First-principles data

Crystal, Space group, Theory, E_f [eV/atom], experimental value
cubic MnS, "P-43m, cubic", PBE, -0.6, "MnS (Fm-3m): formation enthalpy = -214 kJ/mol (298 K, thermochemical tables)"
tetragonal CsZn4P3, "P4/mmm, tetragonal", r2SCAN, -0.4, -
rhombohedral HfMn3RuRh3, "R-3m, rhombohedral", r2SCAN, -0.5, -
tetragonal YbNi2P2, "I4/mmm, tetragonal", r2SCAN, -1.0, -